DFT results

Formula, Space group, System, Functional, Remark, Result, measured
CdGaSc, P-6m2, keeping the ScAgGa lattice, OFR2, -, N(E) within ~0.2 eV of E_F 0.616 states/eV per atom; Fermi-surface average of v_F 4.841 10⁵ m/s, -
AgAu2Pd, Fm-3m, -, r2SCAN+SOC, -, N(E) within ~0.2 eV of E_F 0.282 states/eV per atom, -
Ge3Si4C3, Cm, -, LAK, -, N(E) within ~0.2 eV of E_F 0.075 states/eV per atom, -
AlNdSi2, P-3m1, -, HSE06, -, V/N 20.5 Å³/atom, -
MgMnTeO6, P312, at 2 GPa, r²SCAN, not the ground state, hole effective mass (harmonic mean over directions) 2.746 m_e; maximum atom-resolved spin moment 2.785 Bohr magnetons, -
Ga4Mn2Sc, I4/mmm, -, HSE06, doubtful, B_0 70 GPa, -
Nb2S2Se8Sn3, P3m1, -, MVS, -, N(E) within ~0.4 eV of E_F 0.290 states/eV per atom, -
Ga3InN3Sb, Cm, biaxially strained by -1.2% in the (001) plane, r²SCAN, -, N(E) within ~0.2 eV of E_F 0.172 states/eV per atom; half-trace of the in-plane stress tensor (compression negative) -1.042 GPa, -
ZrRuFeSn, P4/nmm, -, SevenNet-l3i5 (machine-learned potential), -, V/N 16.5 Å³/atom, -
Al2CuNi2Rh, Amm2, -, HSE06, -, N(E) within ~0.2 eV of E_F 0.328 states/eV per atom, -
AmOCl, P4/nmm, +1.5% uniaxial strain along [110], HSE06, -, V/N 18.4 Å³/atom, unstrained AmOCl (P4/nmm): volume 18.08 Å³/atom (diffraction)
CsTlRuF6, F-43m, -, SOGGA11, -, net spin moment 0.22 Bohr magnetons per atom, -
NaNbO3 (sodium metaniobate), Pm-3m, under 8 GPa pressure, PET-OMat-S+D3(BJ) (machine-learned potential), -, wavenumber of the lowest-lying optical phonon at the Brillouin zone centre (negative if imaginary) -143.3 1/cm, -
CdPb2Se4Sn, R3m, -, PET-MAD-S 1.6 (machine-learned potential), without LO-TO splitting, highest Γ-point phonon frequency 164 1/cm, -
CrO6Sb2, P4_2/mnm, -, GGA-PBEsol, -, formation energy from the elements -1.59 eV atom⁻¹, -
Li2NbF6, P312, -, MS-B86bl, -, V/N 12.2 Å³/atom, Li2NbF6 (P-31m): volume 10.95 Å³/atom (diffraction)
MgMoO4, P4/nbm, -, LAK, doubtful: it includes the strain energy of another functional's geometry, formation energy from the elements -2.50 eV atom⁻¹, MgMoO4 (C2/m): formation enthalpy -335.5 kcal/mol (298 K)
O8PbS2Zn, P-3, keeping the BaZnS2O8 lattice, GGA-PBEsol, -, conduction-band effective mass 0.81 m_e, -
NiPdPtSi3Zr3, P-62m, -, GGA-PBEsol, -, calculated bandgap 0.00 eV, -
La3N2Pb, I4/mmm, -, HSE06, -, calculated bandgap 0.00 eV, -
Nb3VO8, Pmmm, "-2.4% uniaxial strain along [100], other dimensions held", GGA-PBEsol, -, net spin moment 0.17 Bohr magnetons per atom, -
BiGeIn3, P2_1/m, -, HSE06, -, formation energy from the elements 0.10 eV atom⁻¹, -
InNScTi2, P4/mmm, -, r²SCAN, -, ρ_calc 5.716 g cm⁻³; nearest-neighbor distance averaged over all atoms 2.297 Å; a-axis lattice constant 4.196 Å; lattice constant c 4.447 Å; mean distance between the titanium site and the 2 closest atoms 2.098 Å, -
Ni4B3, Pnma, at 6 GPa, r²SCAN, -, V/N 8.0 Å³/atom, Ni4B3 (Pnma) at ambient pressure: volume 8.36 Å³/atom (diffraction)
Fe2Si3Ti, Cmmm, -, GGA-PBEsol, -, Θ_D (elastic) 577.1 K, -
Ru7Si2O12, C2/c, on the lattice of Fe7Si2O12, GGA-PBEsol, -, N(E) within ~0.4 eV of E_F 0.739 states/eV per atom; spin polarization near E_F -2.23 %; maximum atom-resolved spin moment 0.179 Bohr magnetons, -
ordered TaSe0.75S1.25, R3m, -, rVV10, without LO-TO splitting, highest Γ-point phonon frequency 344 1/cm, -
Mo2S2SeTe, -, "sheet, +1.6% biaxial strain in its plane", r2SCAN+rVV10, -, absorptance of the freestanding film at 589 nm 7.226 %; absorptance of the freestanding film at 193 nm 12.93 %, -
Ta (elemental tantalum), Im-3m, -, GGA-PBEsol, -, N(E) within ~0.2 eV of E_F 1.330 states/eV per atom; Fermi-surface average of v_F 6.051 10⁵ m/s, -
Hg3Se5TeZn3, P3m1, -, SevenNet-l3i5 (machine-learned potential), -, B_0 45 GPa, -
Ga4AlSb5, Cm, -, GGA-PBEsol, doubtful: it relaxed to a cell whose proportions differ from the given one's by over 8%, B_0 52 GPa, -
Co2PtNi4, Imm2, -, GGA-PBEsol, -, net spin moment 0.91 Bohr magnetons per atom, -